DFT results

In experiments on InN (F-43m), the highest zone-centre phonon is 457 cm⁻¹ (film, Raman scattering). AM05 predicts that wurtzite InN [P63mc] (-1.5% uniaxial strain along [0001], other dimensions held) (remark: without LO-TO splitting) has a highest-frequency Γ mode without LO–TO splitting of 570 cm-1.
PET-OMat-S (machine-learned potential) gives orthorhombic HfMnZn [Ama2, #40] (remark: without LO-TO splitting) a highest-frequency Γ mode without LO–TO splitting of 319 cm-1.
DFT-PBEsol gives monoclinic AlGa2In3P6 [C2, #5] (using the In3Ga2AlAs6 cell parameters) (remark: without LO-TO splitting) a highest-frequency Γ mode without LO–TO splitting of 345 cm-1.
DFT-r2SCAN gives monoclinic HfNa2O4Zn [C2/m, #12] (remark: without LO-TO splitting) a highest-frequency Γ mode without LO–TO splitting of 619 cm-1.
RPBE predicts that tetragonal Al4CoPt [I422, #97] (remark: without LO-TO splitting) has a highest-frequency Γ mode without LO–TO splitting of 351 cm-1.
EAM (force field) predicts that tetragonal Ag3CoCu2 [P4mm, #99] (remark: without LO-TO splitting) has a highest-frequency Γ mode without LO–TO splitting of 241 cm-1.
Experimentally, unstrained NbP (non-centrosymmetric body-centred tetragonal (NbAs type), I41md) has a highest zone-centre phonon of 389.2 cm⁻¹ (single crystal, 300 K, polarized micro-Raman). DFT-PBE gives tetragonal NbP [I4_1md, #109] (biaxially strained by -3% in the (001) plane) (remark: without LO-TO splitting) a highest-frequency Γ mode without LO–TO splitting of 395 cm-1.
In the lab, unstrained CSi (3C (zinc blende), F-43m) shows a highest zone-centre phonon of 797.5 cm⁻¹ (292 K, FTIR reflectance). DFT-PBEsol gives 4H-CSi (+0.5% uniaxial deformation along [0001]) (remark: without LO-TO splitting) a highest-frequency Γ mode without LO–TO splitting of 903 cm-1.
PET-OMat-S (machine-learned potential) predicts that trigonal CuNiRu [P3m1, #156] (remark: without LO-TO splitting) has a highest-frequency Γ mode without LO–TO splitting of 260 cm-1.
DFT-r2SCAN predicts that HgInGaTe4 [I-4] (+0.75% biaxial strain in the (001) plane) (remark: without LO-TO splitting) has a highest-frequency Γ mode without LO–TO splitting of 202 cm-1.
DFT-PBEsol gives Sc3Zn [Pm-3m] (remark: without LO-TO splitting) a highest-frequency Γ mode without LO–TO splitting of 271 cm-1.
Measurements on unstrained AlSb (F-43m) find a highest zone-centre phonon of 319 cm⁻¹ (infrared reststrahlen reflectivity). DFT-PBE predicts that orthorhombic AlSb [Cmcm, #63] (+1.5% uniaxial deformation along [010]) (remark: without LO-TO splitting) has a highest-frequency Γ mode without LO–TO splitting of 238 cm-1.
PET-OMat-S (machine-learned potential) predicts that C5Si7 [Cm] (remark: without LO-TO splitting) has a highest-frequency Γ mode without LO–TO splitting of 1478 cm-1.
MACE-MPA-0+D3(BJ) (machine-learned potential) gives trigonal AsIZn2 [P3m1, #156] (remark: without LO-TO splitting) a highest-frequency Γ mode without LO–TO splitting of 238 cm-1.
rVV10 predicts that tetragonal GeO2Zn [P4mm, #99] (remark: without LO-TO splitting) has a highest-frequency Γ mode without LO–TO splitting of 536 cm-1.
MACE-MPA-0 (machine-learned potential) gives Co2FeSi [Fm-3m] (remark: without LO-TO splitting) a highest-frequency Γ mode without LO–TO splitting of 290 cm-1.
r²SCAN+D3(BJ)-ATM gives Li3LaBi2 [P-3m1] (-1% biaxial strain in the (0001) plane) (remark: without LO-TO splitting) a highest-frequency Γ mode without LO–TO splitting of 369 cm-1.
As measured, BN (R3m) has a highest zone-centre phonon of 1366 cm⁻¹ (rhombohedral, ABC stacking, powder, Raman spectroscopy). vdW-DF-cx predicts that rhombohedral BN (remark: without LO-TO splitting) has a highest-frequency Γ mode without LO–TO splitting of 1387 cm-1.
When PbF2 (Fm-3m) is measured, the highest zone-centre phonon is 257 cm⁻¹ (300 K, Raman scattering). DFT-PBE gives PbF2 [Fm-3m] (remark: without LO-TO splitting) a highest-frequency Γ mode without LO–TO splitting of 237 cm-1.
DFT-r2SCAN predicts that a two-dimensional crystal of S2Ta (remark: without LO-TO splitting) has a highest-frequency Γ mode without LO–TO splitting of 398 cm-1.
DFT-PBEsol gives a two-dimensional crystal of BiInSe3 (remark: without LO-TO splitting) a highest-frequency Γ mode without LO–TO splitting of 196 cm-1.
PBEsol+D3 gives CaCd2As2 [P-3m1] (-1.5% biaxial strain in the (0001) plane, other dimensions held) (remark: without LO-TO splitting) a highest-frequency Γ mode without LO–TO splitting of 204 cm-1.
SevenNet-l3i5 (machine-learned potential) gives hexagonal AgMgY6 [P-6m2, #187] (remark: without LO-TO splitting) a highest-frequency Γ mode without LO–TO splitting of 151 cm-1.
PET-MAD-S 1.6 (machine-learned potential) predicts that hexagonal HfN6Nb5 [P-6m2, #187] (remark: without LO-TO splitting) has a highest-frequency Γ mode without LO–TO splitting of 681 cm-1.